formula  symmetry  theory  remark  result
Al3NO3(01-12) surface  R-3m  DFT (r2SCAN)  -  ionization energy 5.50 eV
Sm2LuAu3Sb4  I-42d  DFT (r2SCAN)  4f moments left out  net spin moment 0.00 Bohr magnetons per atom
Mg3Se2Te  Immm  r2SCAN+rVV10  -  volume per atom 22.2 Å^3/atom
C16H17O2N(10-1) surface  P2_1  r2SCAN+D4  -  specific surface energy 0.12 J/m^2
orthorhombic BaGe2(001) surface  -  DFT (r2SCAN)  -  specific surface energy 0.45 J/m^2
Li4Th2Bi2Te3  R-3m  r2SCAN+D4  -  density 6.45 g/cc; formation energy with respect to competing phases 87 meV per atom
Ga4P10Si9Te3  P4_2/mmc  r2SCAN+rVV10  -  volume per atom 19.3 Å^3/atom
Cu3Ir8Li4Sb4Sc3Sn6Zr7(015) surface  Pm  DFT (r2SCAN)  -  specific surface energy 1.57 J/m^2
Mn2Be6Si  P-3m1  DFT (r2SCAN)  -  formation energy from the elements -0.16 eV atom⁻¹
Bi9Ga8IrO36Sc6  P2  DFT (r2SCAN)  -  net spin moment 0.00 Bohr magnetons per atom
TiOsCl6  Fdd2  r2SCAN+U  -  formation energy from the elements -1.19 eV atom⁻¹
Ga8PbSe20Zn6  I-4  r2SCAN+rVV10  -  calculated band gap Eg 0.81 eV
GeS35W18(0001) surface  P3m1  r2SCAN+rVV10  -  specific surface energy 0.20 J/m^2
Mn3O12Ra2Rb2Te  P-3m1  r2SCAN+U  -  max. atomic moment 2.55 Bohr magnetons; volume magnetization μ0M 0.00 T; E(lowest non-FM order) − E(FM) -98 meV per magnetic atom
CaMgO8W2  P2_1/c  PBEsol ΔSCF, scaled to measurement  -  estimated lowest 4f→5d absorption energy of Ce³⁺ 3.66 eV
CdHf2N2Sc  P6_3/mmc  DFT-LDA  -  shear modulus 106 GPa; Young's modulus 263 GPa